Simulation summary

r2SCAN predicts that arsenopyrite-type CoSb2 (remark: doubtful: it includes the strain energy of another functional's geometry) has an energy relative to the Pnnm structure of -7.80 meV/atom.
PBE gives ordered Cd0.5Hg0.5Se (R3m) a volume of 30.2 Å³ per atom.
PET-MAD-S 1.6 (machine-learned potential) predicts that AgSbBr4 (R-3m) (remark: doubtful: it includes the strain energy of another functional's geometry) has a formation energy of -0.41 eV per atom.
r²SCAN+rVV10 predicts that ordered TiS0.5Se1.5 (P3m1) (on the lattice of Mo2SSe3) has a density of states within about 0.2 eV of the Fermi level of 0.201 states/eV per atom.
SevenNet-l3i5 (machine-learned potential) predicts that Cs2HgPBr6 (P4/mmm) has an elastic constant C44 of 8.26 GPa, a Poisson's ratio (Hill average) of 0.299, a longitudinal speed of sound in a polycrystal of 2.900 km/s, a transverse speed of sound in a polycrystal of 1.552 km/s and an elastic Debye temperature of 158.5 K.
PET-OMAD-S (machine-learned potential) predicts that Ge4Sn2S4TeSe (Amm2) has a formation energy of -0.26 eV per atom.
In the lab, unstrained WN (P-6m2) shows a volume of 10.23 Å³/atom (diffraction). LDA gives WN (I4/mmm) (+2.4% biaxial strain in the (001) plane) a volume of 11.6 Å³ per atom.
PBE gives TiSb (P63/mmc) a density of 6.452 g/cm³, a mean distance to the nearest neighbour of 2.774 Å, a lattice constant a of 3.973 Å, a lattice constant c of 12.77 Å and a mean distance from the Sb site to its 6 nearest neighbours of 2.796 Å.